r2SCAN+rVV10 gives rhombohedral perovskite caesium germanium iodide a bulk modulus of 14 GPa.

HSE06 predicts that SrCaTi2O6 (Amm2) has a volume of 12 Å³ per atom.

r2SCAN+rVV10 gives ordered Hf0.5Ti0.5O2 (P2/c, monoclinic) a formation energy of -3.6 eV per atom. Experimentally, HfTiO4 (orthorhombic alpha-PbO2 type, disordered, Pbcn) has a formation enthalpy of -2034 kJ/mol, or -3.513 eV/atom (powder, 298 K, oxide-melt solution calorimetry with tabulated oxide enthalpies).

RPBE gives the (10-10) surface of Zr5AgSb3 (P6_3/mcm, hexagonal) an adsorption energy of H by RPBE of -1.03 eV.

HSE06 predicts that BaCd2P2 (P-3m1, trigonal) has a calculated least direct gap of 1.48 eV and a calculated band gap with spin-orbit coupling of 1.45 eV. When it is measured, the band gap is 1.46 eV (powder, photoluminescence).

r2SCAN predicts that the (001) surface of K4Au8Ga (C2/m, monoclinic) has a work function of 3.5 eV.

r2SCAN gives the (10-11) surface of Er2PdSi3 (P6/mmm, hexagonal) a surface energy of 1.5 J/m².

r2SCAN predicts that the (10-11) surface of Hf6InN (R-3, rhombohedral) has a work function of 3.8 eV.

r2SCAN+rVV10 predicts that Mg2ZnO3 (P-3m1) has an electrons' distance to the next band at their edge of 3.45 eV, a holes' least distance to the next band, among the states near their edge of 0.00 eV, a hole mass in the lightest direction of 2.12 mₑ, a hole mass in the heaviest direction of 5.93 mₑ, a distance from the holes' edge to the other spin's of 0.00 eV and a holes' distance to the next band at their edge of 0.00 eV.

r2SCAN+rVV10 predicts that GdZnGe (P6_3/mmc, hexagonal) has a shear modulus of 63 GPa and a Young's modulus of 152 GPa.

r2SCAN predicts that interstitial H (H(i)) in SmPdIn (P-62m, hexagonal) (remark: 4f moments left out) has a binding energy of one added H atom of 0.47 eV, a volume that one added H atom takes up of 3.9 Å³ and a change of the cell's net moment with one H atom added of 0.00 μB.

the study of adsorption in BEEF-vdW (on RPBE's structures) predicts that the (10-10) surface of Ni2SbTe (P-6m2, hexagonal) has a spread of the adsorption energy of CO over BEEF-vdW's ensemble of 0.15 eV.

r2SCAN gives the (10-10) surface of Cu2Cd Laves phase (P63/mmc) an adsorption energy of S by r2SCAN of -1.531 eV.

r2SCAN+rVV10 predicts that CdSnBi2 (I-42d, tetragonal) (remark: with most of the surface rearranged) has an elongation of the equilibrium shape of 1.03, a flatness of the equilibrium shape of 1, a share of the equilibrium shape on its main form of face of 50 %, a mean surface energy of the equilibrium shape of 0.45 J/m², a formation energy of a 5 nm particle of 0.212 eV per atom and a sphericity of the equilibrium shape of 0.97.

r2SCAN predicts that the (110) surface of Fe5Co4Ge (C2/m, monoclinic) has a work function of 4.5 eV.

r2SCAN predicts that Mg2Au3 (I4/mmm) has a bulk modulus of 102 GPa.

DD-RSH-CAM with spin-orbit coupling gives Cu2MgSiSe4 (I-4) a calculated excess of the least direct gap over the band gap by DD-RSH-CAM of 0.00 eV.

HSE06 predicts that Rb2CuTaTe4 (Fddd, orthorhombic) has a calculated band gap of 1.5 eV.

r2SCAN gives La4Ni3Ir (Pmm2, orthorhombic) a magnetic moment of 0.0 μB per atom.

r2SCAN predicts that Er3Sb2Se (Immm) has a bulk modulus of 73 GPa.

HSE06 gives Ba2CrNbO6 (P63/mmc) a calculated least direct gap of 3.23 eV.

r2SCAN gives TiIrSi (Pnma, orthorhombic) a mean linear thermal expansion at 300 K in the full quasi-harmonic approximation by r2SCAN of 7.8 10⁻⁶/K and a share of the positive part of the expansion at 300 K that modes with a negative Grüneisen parameter cancel, by r2SCAN of 0.00 %.

r2SCAN+rVV10 gives SrV4O10 (P-1, triclinic) (remark: the magnetic order is undecided) a largest atomic moment of 0.54 μB, a magnetisation of 0.12 T and a lead of parallel spins over the best other order of 0.0 meV per magnetic atom.

r2SCAN gives the (11-26) surface of Hf3MnFe8 (R3m, rhombohedral) a surface energy of 2.5 J/m².

r2SCAN predicts that the (110) surface of Tl24PbZn7Cl40 (I-4m2, tetragonal) has a surface energy of 0.1 J/m².

r2SCAN gives the (10-10) surface of Zr3O (R-3c, rhombohedral) a surface energy of 1.9 J/m².

HSE06 predicts that Cu2MgIn2S5 (Cm, monoclinic) has a calculated least direct gap of 1.26 eV and a calculated band gap with spin-orbit coupling of 1.26 eV.

r2SCAN+rVV10 gives Bi24MoSb7Te48 (Cm, monoclinic) a volume of 35 Å³ per atom.

HSE06 predicts that Ta2P4O15 (P2_1, monoclinic) has a calculated band gap of 5.8 eV.

an optimally tuned hybrid (PBE-based, with a spin-orbit correction) gives SrCu2GeS4 (P3221) a calculated excess of the least direct gap over the band gap, by the optimally tuned hybrid of 0.02 eV.

r2SCAN predicts that Mn3CoSi4 (R3, rhombohedral) has a mean energy of a set of vacancies of 1.10 eV.

r2SCAN+rVV10 gives rock-salt strontium polonide a formation energy of -1.8 eV per atom.